First-principles data

ScCu₂GaO₄ (P3̄m1) by r2SCAN0 → computed min. direct gap 4.767 eV
cubic AlAs, +0.75% (001) biaxial strain by DFT (PBE) → atomic volume 23.7 Å3/atom [measured: unstrained AlAs (F-43m): volume 22.67 Å³/atom (diffraction)]
GaInN₂ (P3m1), at 0.5 gigapascals by vdW-DF2 → computed band gap 0.00 eV [measured: In0.5Ga0.5N (alloy, wurtzite, P63mc): band gap 1.75 eV (film, 295 K, optical absorption)]
AgBiNCl (R3m), at 2 GPa by DFT (LDA) → computed band gap 0.62 eV
Zr₂Au₂In (P4/mbm) by WC → DOS within ~0.2 eV of EF 0.620 states/eV per atom
KMoTl₂F₆ (Fm3̄m) by DFT (PBE) → unit cell dimension a 9.199 Å, volumetric mass density 5.613 g/cc, nearest-neighbor distance averaged over all atoms 2.351 Å [measured: a = 8.98 Å (elpasolite, powder diffraction), density 6 g/cm³ (elpasolite, powder)]
InGaZnO4 (R3m), +2.4% uniaxial strain along [11-20] by PET-MAD-S 1.6+D3(BJ) (machine-learned potential) → atomic volume 11.6 Å3/atom
SiC (Cm), uniaxial strain ε = +0.8% along [010] by DFT (PBEsol) → DOS within ~0.2 eV of EF 0.211 states/eV per atom, E_strained − E_unstrained 0.358 meV atom⁻¹, uniaxial stress (tension positive) 1.867 GPa
NiAs-type TiS, uniaxial strain ε = +3% along [112̄0] by DFT (PBEsol) → c-axis lattice parameter 6.371 Å, volumetric mass density 4.581 g/cc, nearest-neighbor distance averaged over all atoms 2.446 Å, minimum first-shell distance around Ti 2.446 Å, maximum first-shell bond length around titanium 2.463 Å, average transverse strain -0.806 % [measured: unstrained TiS (P63/mmc): a = 3.305, c = 6.36 Å, density 4.57 g/cm³ (x-ray)]
Si₂CGe (Cm), +1% (010) biaxial strain by DFT (PBEsol) → atomic volume 15.2 Å3/atom
HfTiCl6 (P312), at 3 GPa by PBE+D3(BJ) → atomic volume 21.3 Å3/atom
FeSi-type RuSi (P2₁3) by DFT (LDA) → atomic volume 12.8 Å3/atom
Hg6SSe5 (Cm) by PET-OMAD-S (machine-learned potential) → enthalpy of formation -0.20 eV/atom
TaReS₄, freestanding sheet by DFT (PBEsol) → electron affinity 4.36 eV
AgGaSSe, freestanding sheet by r2SCAN+D3(BJ) → DOS within ~0.2 eV of EF 0.698 states/eV per atom
GaAl₃B₂N₆ (Cm) by DFT (LDA) → atomic volume 10.9 Å3/atom
WC-type VN (P-6m2) by DFT (PBE) (remark: without LO-TO splitting) → ω_max(Γ) 583 cm-1
BaK₂S₂ (P3̄m1) by DFT (PBEsol) → enthalpy of formation -1.45 eV/atom
alpha-Si₃N₄ (P31c), ε = +1.6% along [0001], all other strain components zero by DFT (PBEsol) → nearest-neighbor distance averaged over all atoms 1.741 Å, minimum first-shell distance around N 1.738 Å, maximum first-shell bond length around nitrogen 1.765 Å
SnS₂ (I4̄2d) by GW (G₀W₀@PBE) → computed band gap 2.64 eV [measured: SnS2 (P-3m1): band gap 2.31 eV]
alpha-BiB₃O₆ (C2), +0.75% (100) biaxial strain by hybrid DFT (HSE06) → computed band gap 5.29 eV [measured: unstrained BiB3O6 (C2): band gap 4.55 eV (single crystal)]
MgCo₄S₆ (R3̄) by DFT (PBE) → DOS within ~0.4 eV of EF 0.540 states/eV per atom
gamma-TiCu (P4/nmm), (001) in-plane biaxial strain of +2.25%, no out-of-plane cell relaxation by DFT (LDA) → DOS within ~0.2 eV of EF 0.636 states/eV per atom, ⟨vF⟩ 3.719 10⁵ m/s, E_strained − E_unstrained 13.98 meV atom⁻¹, half-trace of the in-plane stress tensor (compression negative) 6.931 GPa
Ga5InN6 (P3m1), +1% biaxial strain in the (0001) plane by GFN1-xTB (tight binding) → atomic volume 13.8 Å3/atom